First-principles data

FeCoO<sub>2</sub> (P4/mmm), (001) in-plane biaxial strain of +1.5%
functional: PET-OMat-S (machine-learned potential)
remark: not the ground state
energy relative to the unstrained cell: 1.930 meV/atom
mean in-plane stress, positive in tension: 2.021 GPa

FeCl<sub>2</sub>, 2D sheet
functional: GGA-PBE
lattice constant a: 3.530 Å
mean distance to the nearest neighbour: 2.472 Å
height between the outermost atoms: 2.800 Å

Zr3CN2 (C2/m)
functional: GGA-PBE
shortest distance from C to its first shell of neighbours: 2.291 Å
longest distance from C to its first shell of neighbours: 2.335 Å

akimotoite (MgSiO3) (R-3)
functional: HSE06 hybrid DFT
calculated band gap: 8.04 eV
experiment: MgSiO3 (enstatite, Pbca): band gap = 8.8 eV (300 K, normal-incidence specular reflectance)

Pb8STe7 (Pmmm)
functional: PET-OMAD-S (machine-learned potential)
volume: 32.5 Å³ per atom

LiInPI (R3m), at 2 GPa
functional: GGA-PBEsol
change in volume: -5.894 %

HfSnGe<sub>2</sub>O<sub>8</sub> (Cm), lattice parameters set to HfTiGe<sub>2</sub>O<sub>8</sub> values
functional: r2SCAN meta-GGA
remark: doubtful
hole mass (harmonic mean over directions): 5.389 m_e

NaAlGe (P4/nmm)
functional: GGA-PBEsol
volume: 21.2 Å³ per atom
experiment: volume = 21.46 Å³/atom (diffraction)

GeS<sub>2</sub> (P4<sub>2</sub>/nmc)
functional: PET-MAD-S 1.6+D3(BJ) (machine-learned potential)
volume: 22.4 Å³ per atom
experiment: GeS2 (I-42d): volume = 22.88 Å³/atom (diffraction)

MnFe<sub>2</sub>Ni<sub>3</sub> (P2/m), (001) in-plane biaxial strain of -1.5%
functional: GGA-PBEsol
magnetic moment: 1.37 μB per atom

Ge4S2SeTe (Pm), -1% biaxial strain in the (001) plane
functional: rev-vdW-DF2
volume: 23.1 Å³ per atom

orthorhombic Ca2YMn3O7 (Pmmm)
functional: PBE+U
largest spin moment on one atom: 4.210 μB

alpha-PbO2-type GeO2 (Pbcn)
functional: HSEsol
calculated smallest direct gap: 3.718 eV
experiment: GeO2 (rutile, P42/mnm): band gap = 4.68 eV (10 K, optical absorption)

Sr<sub>2</sub>BiCrO<sub>5</sub> (Ima2)
functional: r2SCAN meta-GGA
largest spin moment on one atom: 2.870 μB

Ge<sub>2</sub>Pb<sub>3</sub>C<sub>3</sub>Sn<sub>2</sub> (R3m)
functional: SevenNet-0 (machine-learned potential)
remark: without LO-TO splitting
highest zone-center phonon: 615 cm⁻¹

ordered Ge<sub>0.5</sub>Si<sub>0.5</sub>N (R3m), (0001) in-plane biaxial strain of +2%
functional: PBE+D3(BJ)
lattice constant a: 3.004 Å
lattice constant c: 21.01 Å
density: 3.906 g/cm³
mean distance to the nearest neighbour: 1.833 Å
shortest distance from Ge to its first shell of neighbours: 2.032 Å
longest distance from Ge to its first shell of neighbours: 2.032 Å

ordered Mo<sub>0.375</sub>W<sub>0.625</sub>N (P-3m1)
functional: revPBE
remark: doubtful: the cells may differ in a second way, such as a distortion that only some of them made, so their differences needn't come from the stated change
density of states within about 0.4 eV of the Fermi level: 0.438 states/eV per atom

Na3SbSeS3 (R3m), -2.25% biaxial strain in the (0001) plane, other dimensions held
functional: HSE06@PBE
calculated band gap: 2.78 eV

CdSnS<sub>3</sub> (R32)
functional: SevenNet-0 (machine-learned potential)
elastic constant C44: 12.54 GPa
Poisson's ratio (Hill average): 0.402
longitudinal speed of sound in a polycrystal: 4.253 km/s
transverse speed of sound in a polycrystal: 1.726 km/s
elastic Debye temperature: 204.9 K

ordered Ta<sub>0.5</sub>Nb<sub>0.5</sub>C (R-3m), (0001) in-plane biaxial strain of +1.5%
functional: GGA-PBE
density of states within about 0.2 eV of the Fermi level: 0.354 states/eV per atom
mean Fermi velocity: 7.142 10⁵ m/s
energy relative to the unstrained cell: 9.346 meV/atom
mean in-plane stress, positive in tension: 8.593 GPa

Au4Ag (C2/m), +1.5% uniaxial strain along [010]
functional: GGA-PBEsol
volume: 16.9 Å³ per atom

Pb<sub>2</sub>ZrSnO<sub>6</sub> (R3m)
functional: SevenNet-0 (machine-learned potential)
formation energy: -1.96 eV per atom

SbNbO<sub>4</sub> (Pna2<sub>1</sub>), (001) in-plane biaxial strain of +1%
functional: GGA-PBEsol
volume: 13.7 Å³ per atom
experiment: unstrained SbNbO4 (Pna21): volume = 13.47 Å³/atom (diffraction)

Hf<sub>2</sub>ZrSnO<sub>8</sub> (Pmm2)
functional: rSCAN
remark: doubtful
hole mass (harmonic mean over directions): 1.504 m_e

Ti2NbN3 (P-3m1)
functional: PET-OMat-S (machine-learned potential)
formation energy: -1.50 eV per atom

ordered Hf<sub>0.5</sub>Zr<sub>0.5</sub>O<sub>2</sub> (P-4m2), uniaxial strain ε = +1% along [100]
functional: GGA-PBE
electron effective mass: 0.86 electron masses

In (C2/m)
functional: RPBE
volume: 29.5 Å³ per atom
experiment: In (I4/mmm): volume = 26.14 Å³/atom (diffraction)

ordered Ga<sub>0.5</sub>Sc<sub>0.5</sub>N (P3m1), lattice parameters set to GaAlN<sub>2</sub> values
functional: GGA-PBEsol
calculated band gap: 3.08 eV

CdMnTi<sub>2</sub>O<sub>6</sub> (R3)
functional: PBE+U
magnetic moment: 0.50 μB per atom

Mg<sub>2</sub>AgCd (Fm-3m), uniaxial strain ε = -1% along [111]
functional: DFT-LDA
volume: 18.0 Å³ per atom

Ru<sub>3</sub>NiSi<sub>4</sub> (R3), lattice parameters set to Co<sub>3</sub>NiSi<sub>4</sub> values
functional: LAK
density of states within about 0.2 eV of the Fermi level: 0.535 states/eV per atom

PbHgS<sub>2</sub> (R3m)
functional: GGA-PBE
formation energy: -0.24 eV per atom